ordered Sn0.125Ge0.625Si0.25 (space group P3m1, no. 156) by r2SCAN+SOC -> volume per atom 23.5 A^3/atom
SiSn (space group I-4m2) by DFT-PBE -> volume per atom 22.0 A^3/atom
cubic BAs (space group F-43m) by DFT (r2SCAN) -> volume per atom 13.7 A^3/atom [measured: volume = 13.63 Å³/atom (diffraction)]
Al2 N1 P1 (space group P3m1, no. 156) by DFT-PBE -> volume per atom 15.3 A^3/atom
ordered KCl0.5Br0.5 (space group P-1, no. 2) by DFT-PBEsol -> volume per atom 32.8 A^3/atom
C1 Ge1 Si3 (space group R3m, no. 160) by rev-vdW-DF2 -> volume per atom 17.0 A^3/atom
Co1 Mn1 O6 Sr2 (space group P4/mmm, no. 123) by DFT (LDA) -> volume per atom 10.4 A^3/atom
W3Ag (space group P2/m), at 2.5 GPa by DFT-PBE -> volume per atom 16.3 A^3/atom
Hf1 N8 Si4 Zr1 (space group Pm, no. 6) by PET-OMAD-S (machine-learned potential) -> volume per atom 12.2 A^3/atom
Al2 As1 In2 Sb3 (space group R3m, no. 160) by DFT-PBE -> volume per atom 31.5 A^3/atom
Hf5ZrN6 (space group P2/m) by DFT-PBEsol -> volume per atom 11.4 A^3/atom
NiGe (space group Pm-3m) by SCAN -> volume per atom 12.4 A^3/atom [measured: NiGe (Pnma): volume = 13.40 Å³/atom (diffraction)]